Simulation summary

DFT (PBEsol) gives the (001) surface of orthorhombic BaBr2 [Pnma] (9.9 Å film) a VBM depth below vacuum of 6.52 eV.
revPBE+D3(BJ) gives a two-dimensional structure of ZnGa2S4 [R-3m] (2-layer-thick film) a VBM depth below vacuum of 5.16 eV.
HSE06@PBE gives the (110) surface of rock-salt TlBr [Fm-3m] (13.9 Å film) a VBM depth below vacuum of 5.77 eV.
rev-vdW-DF2 predicts that a two-dimensional structure of Hf2SnS6 [C2/m] (2-layer-thick film) has a VBM depth below vacuum of 6.70 eV.
DFT-LDA predicts that a two-dimensional structure of W4SSe7 [Cm] (1L) (remark: doubtful) has a VBM depth below vacuum of 5.52 eV.
DFT-LDA gives a (10-10)-oriented wurtzite InN surface (12.3 Å thick) a VBM depth below vacuum of 5.46 eV.
DFT (PBE) predicts that a (110)-oriented zinc-blende CdTe surface [F-43m] (6.9 Å thick) has a VBM depth below vacuum of 5.18 eV. Experimentally, the (110) surface of CdTe (F-43m) has an ionisation energy of 5.8 eV ((110) face).
r²SCAN+rVV10 predicts that a two-dimensional structure of 2H-WTe2 (1L) has a VBM depth below vacuum of 4.90 eV.
HSE06@PBE gives a two-dimensional structure of monoclinic GeAs [C2/m] (1L) a VBM depth below vacuum of 5.51 eV.
HSE06+D3(BJ) predicts that a (110)-oriented LiGe2N3 surface [Cmc2_1] (14.3 Å thick) has a VBM depth below vacuum of 6.51 eV.
DFT (r2SCAN) predicts that a neutral Te-on-Se antisite in a sheet of ScSbSeTe2 (35-atom cell) (remark: doubtful) has a VBM depth below vacuum of 5.22 eV.
HSE06@PBE predicts that a (11-20)-oriented CdHgS2 surface [R3m] (8.3 Å thick) has a VBM depth below vacuum of 6.38 eV.
HSE06@PBE predicts that a two-dimensional structure of W2S3Se [Pm] (1L) (remark: doubtful) has a VBM depth below vacuum of 5.50 eV.
DFT (r2SCAN) gives a Ge_P center in a sheet of P (1 out of 32) a VBM depth below vacuum of 6.03 eV.
DFT-LDA predicts that a two-dimensional structure of δ-GaSe [P6_3mc] (2-layer-thick film) has a VBM depth below vacuum of 5.47 eV. Measurements on GaSe (phase not stated) find an ionisation energy of 5.4 eV.
DFT (PBEsol) gives a (110)-oriented ZnCl2 surface [I-42d] (7.8 Å thick) a VBM depth below vacuum of 7.65 eV.
DFT-LDA predicts that a sheet of orthorhombic GeS [Pnma] (3 layers) has a VBM depth below vacuum of 4.84 eV. As measured, GeS (orthorhombic layered, Pnma) has an ionisation energy of 5.74 eV (XPS).
DFT (r2SCAN) predicts that a film with its surfaces parallel to the (11-20) planes of HfSiC2 (film thickness ~10 Å, plane indexed on the ordered lattice, V replacing the outermost Hf atoms) has a VBM depth below vacuum of 4.75 eV.
DFT (r2SCAN) gives a (11-20)-oriented CdZnTe2 surface [P3m1] (8.8 Å thick) a VBM depth below vacuum of 5.64 eV.
vdW-DF-C09 gives a two-dimensional structure of SnPtSe4 [C2/m] (1L) a VBM depth below vacuum of 5.55 eV.
HSE06+D3(BJ)-ATM predicts that a (11-20)-oriented Zn2SSe surface [P3m1] (4.0 Å thick) has a VBM depth below vacuum of 6.70 eV.
r²SCAN+rVV10 predicts that a two-dimensional structure of Mo2Te3S [Cm] (2-layer-thick film) (remark: doubtful) has a VBM depth below vacuum of 4.48 eV.
DFT-LDA gives a (010)-oriented SnS surface [Pnma] (4.0 Å thick) a VBM depth below vacuum of 5.36 eV. Measurements on SnS (Pnma) find an ionisation energy of 4.71 eV (single crystal, 300 K, XPS).
DFT-LDA predicts that the (11-20) surface of CdSiN2 [R3m] (9.5 Å film) has a VBM depth below vacuum of 5.40 eV.
DFT (r2SCAN) predicts that the (010) surface of RbAlO2 [Pna21] (11.9 Å film) has a VBM depth below vacuum of 4.76 eV.
DFT (PBE) predicts that a (001)-oriented PdTe2 surface [Pa-3] (6.6 Å thick) has a VBM depth below vacuum of 4.87 eV.
DFT (PBE) gives a (001)-oriented GaAlS3 surface [C2/m] (20.6 Å thick) a VBM depth below vacuum of 6.51 eV.
DFT (r2SCAN) predicts that a (110) slab of clausthalite (PbSe) (19.2 Å thick) has a VBM depth below vacuum of 4.43 eV.
DFT-LDA predicts that a (11-20)-oriented PbSiC2 surface [P3m1] (3.4 Å thick) has a VBM depth below vacuum of 5.07 eV.
r²SCAN+D3(BJ)-ATM gives a sheet of MoS2 a VBM depth below vacuum of 6.13 eV.
PBE+D3(BJ) gives a sheet of CuC2N2S2 [P-1] (2 layers) (remark: not the ground state) a VBM depth below vacuum of 5.84 eV.
rSCAN gives the (010) surface of Al4P3As [Cm] (3.9 Å film) a VBM depth below vacuum of 6.23 eV.